{"compound": "Tl9Sb2AsS9", "space_group": "P3m1", "system": "+2% biaxial strain in the (11-20) plane", "method": "DFT-PBE", "cell volume per atom [A^3/atom]": 30.9}
{"compound": "Na2PtH4", "space_group": "I4/mmm", "system": "-1.5% biaxial strain in the (100) plane", "method": "DFT-PBEsol", "cell volume per atom [A^3/atom]": 12.5, "measured": "unstrained Na2PtH4 (I4/mmm): volume 13.49 Å³/atom (diffraction)"}
{"compound": "ilmenite-type MnNiO3", "method": "DFT-PBE", "remark": "not the ground state", "cell volume per atom [A^3/atom]": 9.7}
{"compound": "WMoO6", "space_group": "P4/nmm", "system": "+1% biaxial strain in the (110) plane", "method": "PET-MAD-S 1.6 (machine-learned potential)", "cell volume per atom [A^3/atom]": 14.4}
{"compound": "NaCl-type HgTe", "system": "at 0.5 GPa", "method": "MS2", "cell volume per atom [A^3/atom]": 26.6, "measured": "HgTe (F-43m) at ambient pressure: volume 33.50 Å³/atom (diffraction)"}
{"compound": "BaSc2ZrO6", "space_group": "P21/c", "method": "DFT-PBEsol", "cell volume per atom [A^3/atom]": 15.1}
{"compound": "CuCoNiAl3", "space_group": "P3m1", "method": "PET-OMat-S (machine-learned potential)", "cell volume per atom [A^3/atom]": 12.3}
{"compound": "ScB7P8", "space_group": "P-6m2", "method": "PBE+D3(BJ)", "cell volume per atom [A^3/atom]": 15.8}
{"compound": "C54 TiSi2", "space_group": "Fddd", "method": "DFT-PBE", "cell volume per atom [A^3/atom]": 14.2, "measured": "volume 14.14 Å³/atom (diffraction)"}
{"compound": "K2TaNbO6", "space_group": "P4/mmm", "method": "DFT-PBEsol", "cell volume per atom [A^3/atom]": 12.7}
{"compound": "Ti4O5", "space_group": "I4/m", "system": "at 3 GPa", "method": "PW91", "cell volume per atom [A^3/atom]": 10.1}
{"compound": "La2Ag3Cu3Al4", "space_group": "Amm2", "method": "vdW-DF-C09", "cell volume per atom [A^3/atom]": 18.3}
{"compound": "CoAu2CuSn4", "space_group": "P2/m", "system": "-0.75% uniaxial strain along [001]", "method": "SevenNet-l3i5 (machine-learned potential)", "cell volume per atom [A^3/atom]": 20.6}
{"compound": "CdZnSSe", "space_group": "R3m", "method": "optB88-vdW", "cell volume per atom [A^3/atom]": 24.9}
{"compound": "Ba2ZrSnO6", "space_group": "Fm-3m", "system": "at 6 GPa", "method": "DFT-PBE", "cell volume per atom [A^3/atom]": 14.2}
{"compound": "Cs2NaAlF6", "space_group": "Fm-3m", "method": "CHGNet 0.3.0 (machine-learned potential)", "cell volume per atom [A^3/atom]": 16.6, "measured": "Cs2NaAlF6 (R-3m): volume 16.42 Å³/atom (diffraction)"}
{"compound": "Bi2YAlO6", "space_group": "P4/mmm", "method": "CHGNet 0.3.0 (machine-learned potential)", "cell volume per atom [A^3/atom]": 13.7}
{"compound": "LiAgTaNbO6", "space_group": "C2", "method": "MACE-MPA-0 (machine-learned potential)", "cell volume per atom [A^3/atom]": 13.8}
{"compound": "TaNb2TiCo8", "space_group": "P3m1", "system": "+0.5% uniaxial strain along [0001]", "method": "DFT-PBE", "cell volume per atom [A^3/atom]": 12.6}
{"compound": "AuInSn3", "space_group": "Cc", "system": "-0.5% biaxial strain in the (100) plane", "method": "revPBE", "cell volume per atom [A^3/atom]": 27.1}
{"compound": "TaNb3P4", "space_group": "C2", "method": "DFT-PBEsol", "cell volume per atom [A^3/atom]": 15.5}
{"compound": "TiSeTe", "space_group": "P-6m2", "method": "optB88-vdW", "cell volume per atom [A^3/atom]": 25.3}
{"compound": "GeHf2N4", "space_group": "Pm", "method": "DFT-PBE", "cell volume per atom [A^3/atom]": 15.1}
{"compound": "HfAlC2", "space_group": "R-3m", "method": "PW91", "cell volume per atom [A^3/atom]": 11.4}